DFT results

Formula	Symmetry	measured	Functional	Volume per atom [Å³ per atom]
tetragonal AuI (gold(I) iodide)	No. 141	AuI (P42/ncm): volume = 32.48 Å³/atom (diffraction)	r2SCAN+D4	35
tetragonal MgSnN2 (magnesium tin nitride)	No. 115	-	HSE	14
hexagonal PtNaP	No. 187	-	GGA-PBEsol	20
trigonal PbGe2Br3Cl3	No. 157	-	rev-vdW-DF2	29
monoclinic AgSb2Se3Br	No. 11	-	r²SCAN	28
tetragonal AuPdCs2Cl5	No. 123	-	HSE	32
orthorhombic RhScH3	No. 63	-	GGA-PBEsol	8
hexagonal Nb3SbS6	No. 193	-	r²SCAN	20
tetragonal CaHI (calcium hydride iodide)	No. 129	volume = 24.70 Å³/atom (diffraction)	HSE06+D3	22
tsumoite (bismuth monotelluride)	-	volume = 33.94 Å³/atom (diffraction)	r²SCAN	36
trigonal TaAcSiO6	No. 149	-	r²SCAN	13
cubic Pt2Mg3Li	No. 224	-	r2SCAN+rVV10	19
hexagonal Ba3IrC3N3	No. 176	-	r²SCAN	22
tetragonal AlSr2SbO6	No. 139	-	r²SCAN	12
hexagonal HfAs	No. 194	-	GGA-PBEsol	20
tetragonal NbKSiO5	No. 76	-	LDA	15
tetragonal Nb4ScC5	No. 87	-	r²SCAN	11
orthorhombic TaRb3O4	No. 62	-	r2SCAN+rVV10	24
monoclinic ordered CuPSe0.5S0.5	No. 11	-	r²SCAN	18
cubic AlIr2Li	No. 225	-	r²SCAN	13
Na2(NO3)(OH)	Cm	-	r2SCAN+rVV10	12
rhombohedral Zn2Mg2KAs3	No. 166	-	r²SCAN	23
rhombohedral Pb7Cs	No. 166	-	GGA-PBEsol	36
tetragonal NbCuLi2S4	No. 111	-	r²SCAN	25